When Rb2Cs2OBr2 (I4/mmm) is calculated with BLYP+D3 (remark: doubtful: the gap is so narrow that the bands may be inverted), the hole mass (harmonic mean over directions) is 0.892 m_e. We ran DFT (PBEsol) on VAu5 (P2/m) (-0.75% biaxial strain in the (001) plane) and found that its net magnetic moment is 0.00 μB per atom. We ran LAK on F6 Pb1 Ti1 (#225) (uniaxially strained by +3% along [001]) and found that its theoretical band gap is 4.54 eV. When Al4 As4 Ga1 P1 (#44) (at 1.5 GPa) is calculated with r2SCAN+D3(BJ)-ATM+SOC, the volume is 21.7 Å³ per atom. We ran PBEsol+DMFT on VCrB2 (Amm2) (at 10 GPa) and found that its largest lasting moment of a d shell in the paramagnet is 0.152 μB, its largest instantaneous moment of a d shell is 1.839 μB and its mass enhancement of the quasiparticles is 1.188. We ran rVV10 on C1 Cl6 Ga4 O1 (#160) and found that its volume is 25.4 Å³ per atom. We ran DFT (r2SCAN) on Hf3 S2 Se1 (#63) and found that its density of states within about 0.4 eV of the Fermi level is 0.298 states/eV per atom, its highest zone-centre vibration of the computed cell is 327.6 cm⁻¹ and its energy of mixing from HfSe and HfS in the P63/mmc structure is 17.48 meV/atom. When GaAl3BP5 (R3m) (-1% biaxial strain in the (0001) plane) is calculated with DFT (PBEsol), the lowest optical phonon at the zone centre (negative if imaginary) is 64.38 cm⁻¹. We ran MACE-MPA-0 (machine-learned potential) on FeB-type HfSi ((100) plane strained biaxially by +1%) and found that its energy relative to the unstrained cell is 3.125 meV/atom and its mean in-plane stress, positive in tension is 2.876 GPa. We ran DFT (PBEsol) on As1 Cu1 O4 Pb1 (#2) ((001) plane strained biaxially by -1.5%) and found that its lowest optical phonon at the zone centre (negative if imaginary) is 52.94 cm⁻¹, its mean electronic relative permittivity is 4.879 and its long-wavelength refractive index (mean over directions) is 2.209. We ran DFT (r2SCAN) on Al1 Cu1 Lu1 (#194) and found that its formation energy is -0.42 eV per atom. When Fe1 Pt1 Rh1 V1 (#47) (uniaxially strained by +1% along [001]) is calculated with PET-OMat-S (machine-learned potential), the lowest optical phonon at the zone centre (negative if imaginary) is 97.55 cm⁻¹. When YScCTe (P-6m2) (on the lattice of YScCSe) is calculated with DFT-LDA, the density of states within about 0.2 eV of the Fermi level is 0.213 states/eV per atom. When calcium titanate-type MgAl2O4 (uniaxially strained by +1.5% along [100]) is calculated with DFT (r2SCAN), the theoretical smallest direct gap is 6.115 eV. We ran DFT (PBEsol) on BaAuF5 (P-1) and found that its shear modulus (Hill average) is 8.44 GPa, its Young's modulus (Hill average) is 21.33 GPa, its Poisson's ratio (Hill average) is 0.263, its longitudinal speed of sound in a polycrystal is 2.245 km/s, its transverse speed of sound in a polycrystal is 1.272 km/s and its elastic Debye temperature is 156.4 K. When Bi1 Ca1 I6 K1 (#149) is calculated with MACE-MPA-0 (machine-learned potential), the elastic constant C44 is 2.56 GPa, the Poisson's ratio (Hill average) is 0.326, the longitudinal speed of sound in a polycrystal is 1.743 km/s, the transverse speed of sound in a polycrystal is 0.885 km/s and the elastic Debye temperature is 80.59 K. When Nb2 Ru1 Zn1 (#123) is calculated with hybrid DFT (HSE06), the volume is 15.9 Å³ per atom. When Co4 P4 S3 Se1 (#146) is calculated with DFT (PBEsol), the formation energy is -0.66 eV per atom. In the lab, Cd0.2Hg0.8Te (alloy, F-43m) shows a highest zone-centre phonon of 153.7 cm⁻¹ (film, 30 K, far-infrared reflectivity). When ordered Cd0.2Hg0.8Te (#119) is calculated with PET-MAD-S 1.6 (machine-learned potential) (remark: without LO-TO splitting), the highest zone-center phonon frequency is 143 cm⁻¹. When Ba2 Bi1 Rb2 Sb1 (#115) is calculated with PBE0, the theoretical band gap is 1.91 eV. When Ge1 Te2 Zn1 (#156) is calculated with hybrid DFT (HSE06), the theoretical smallest direct gap is 1.944 eV. We ran SCAN+rVV10 on HfSi4C5 (P3m1) and found that its formation energy is -0.22 eV per atom. We ran rVV10 on Hf3 S1 Se4 Te1 (#156) (uniaxially strained by +1% along [11-20]) and found that its volume is 26.3 Å³ per atom. When Ca2Pd3Al (R-3m) is calculated with revTPSS, the density of states within about 0.2 eV of the Fermi level is 0.401 states/eV per atom.